DFT results

We ran HSE on ordered Ga₀.₂₅Al₀.₇₅P₀.₅As₀.₅ [Cmm2, orthorhombic] and found that its computed widest gap near the Fermi level is 1.928 eV and its computed gap between filled and empty levels is 1.928 eV.
When a Br(N) center (site 2 of 2) in cubic magnesium nitride (on 1 of 16 sublattice sites) is calculated with PBEsol+D3(BJ) (remark: doubtful), the computed widest gap near the Fermi level is 1.166 eV. As measured, undoped Mg3N2 (anti-bixbyite, Ia-3) has a band gap of 2.8 eV.
We ran HISS on a S(Se) center in a sheet of AgP₂ScSe₆ (on 1 of 18 sublattice sites) and found that its computed widest gap near the Fermi level is 3.105 eV and its computed gap between filled and empty levels is 3.105 eV.
When a V(S)× center (site 1 of 2) in ordered ZnS₀.₇₅Te₀.₂₅ [P4̄m2, tetragonal] (32-atom supercell) is calculated with EV93, the computed widest gap near the Fermi level is 1.327 eV and the computed gap between filled and empty levels is 1.327 eV.
We ran r²SCAN on Ir substituting for Mg in LiNbO3-type MgTiO3 [R3c] (1 in 8) and found that its computed widest gap near the Fermi level is 2.034 eV and its computed gap between filled and empty levels is 0.000 eV. When undoped MgTiO3 (R-3) is measured, the band gap is 3.7 eV (298 K).
When In₂S₇Sn₃ [P2₁/m, monoclinic] is calculated with optB88-vdW, the computed widest gap near the Fermi level is 0.486 eV and the computed gap between filled and empty levels is 0.486 eV.
When ordered In₀.₈₇₅Al₀.₁₂₅N [P3m1, trigonal] is calculated with B3PW91, the computed widest gap near the Fermi level is 1.296 eV and the computed gap between filled and empty levels is 1.296 eV.
We ran HSE on Al₈N₇P [Cm, monoclinic] and found that its computed widest gap near the Fermi level is 1.399 eV and its computed gap between filled and empty levels is 1.399 eV.
We ran r²SCAN on Cl₃CrRb [C2/c, monoclinic] (remark: not the ground state) and found that its computed widest gap near the Fermi level is 1.081 eV and its computed gap between filled and empty levels is 1.081 eV.
We ran HISS on O substituting for F (site 6 of 6) in a sheet of CuV2F12 (8.33% O) and found that its computed widest gap near the Fermi level is 2.861 eV, its computed gap between filled and empty levels is 2.861 eV, its net spin moment of the cell is 2 μB and its largest spin moment on one atom is 1.285 μB.
We ran DD-PBE0 on wurtz-stannite Ag₂CdS₄Si and found that its computed widest gap near the Fermi level is 2.335 eV and its computed gap between filled and empty levels is 2.335 eV. In the lab, it shows a band gap of 2.56 eV (powder, diffuse reflectance).
When a Te(Se) center (site 1 of 3) in PtS₃Se₃Sn₂ [P3m1, trigonal] (on 1 of 12 sublattice sites) is calculated with HISS, the computed widest gap near the Fermi level is 0.915 eV and the computed gap between filled and empty levels is 0.915 eV.
We ran HSEsol on In₂S₃ (indium sulfide) [R3̄c, rhombohedral] and found that its computed widest gap near the Fermi level is 1.290 eV and its computed gap between filled and empty levels is 1.290 eV. Measurements on In2S3 (I41/amd) find a band gap of 2.1 eV.
We ran HSE on a Sn(V) center in Cl₆CsV [F4̄3m, cubic] (on 1 of 4 sublattice sites) and found that its computed widest gap near the Fermi level is 1.839 eV and its largest spin moment on one atom is 0.105 μB.
We ran evGW0@PBEsol on Cs4ClI3 [Cmmm] and found that its computed widest gap near the Fermi level is 6.072 eV and its computed gap between filled and empty levels is 6.072 eV.
We ran HSE on ordered In₀.₆₂₅Al₀.₃₇₅As [Cm, monoclinic] and found that its computed widest gap near the Fermi level is 1.147 eV and its computed gap between filled and empty levels is 1.147 eV.
We ran HSEsol on a Sb(S) center (site 1 of 2) in SrGa₂S₄ (strontium thiogallate) [Cccm, orthorhombic] (on 1 of 32 sublattice sites) and found that its computed widest gap near the Fermi level is 1.633 eV, its computed gap between filled and empty levels is 1.274 eV, its net spin moment of the cell is 1 μB and its largest spin moment on one atom is 0.493 μB. In the lab, undoped SrGa2S4 (orthorhombic, Fddd) shows a band gap of 4.4 eV.
When Br substituting for O (site 3 of 3) in β-Li3PO4 [Pmn21] (1 in 16) is calculated with GGA-PBEsol, the computed widest gap near the Fermi level is 2.748 eV and the computed gap between filled and empty levels is 0.599 eV. Experimentally, undoped Li3PO4 (Pnma) has an optical gap of 8.16 eV (single crystal, 293 K, optical absorption edge at K = 100 cm-1).
We ran AM05 on an As(N) center (site 5 of 8) in ordered In₀.₁₂₅Al₀.₈₇₅N [Pm, monoclinic] (on 1 of 16 sublattice sites) and found that its computed widest gap near the Fermi level is 1.550 eV and its computed gap between filled and empty levels is 1.550 eV.
We ran HSE on a Sn(Bi) center in BiNO₅Sr [P1, triclinic] (on 1 of 4 sublattice sites) and found that its computed widest gap near the Fermi level is 1.804 eV, its computed gap between filled and empty levels is 1.804 eV, its net spin moment of the cell is 1 μB and its largest spin moment on one atom is 0.145 μB.
We ran r2SCAN+rVV10 on a S(O) center (4-fold site) in O₈SiZr₃ [I4̄2m, tetragonal] (on 1 of 32 sublattice sites) and found that its computed widest gap near the Fermi level is 3.631 eV and its computed gap between filled and empty levels is 3.631 eV.
When a Ba(Ca) center in BCaNPd [P4/nmm, tetragonal] (on 1 of 16 sublattice sites) is calculated with HSE, the computed widest gap near the Fermi level is 0.302 eV and the computed gap between filled and empty levels is 0.302 eV.
We ran HSE on a Br(Se) center (site 3 of 5) in ordered Pb₄SnSe₂.₅Te₂.₅ [P1, triclinic] (on 1 of 10 sublattice sites) and found that its computed widest gap near the Fermi level is 0.708 eV and its computed gap between filled and empty levels is 0.000 eV.
We ran CAM-B3LYP on O₅Ti₂V [C2/c, monoclinic] and found that its computed widest gap near the Fermi level is 3.071 eV, its computed gap between filled and empty levels is 3.071 eV and its largest spin moment on one atom is 2.211 μB.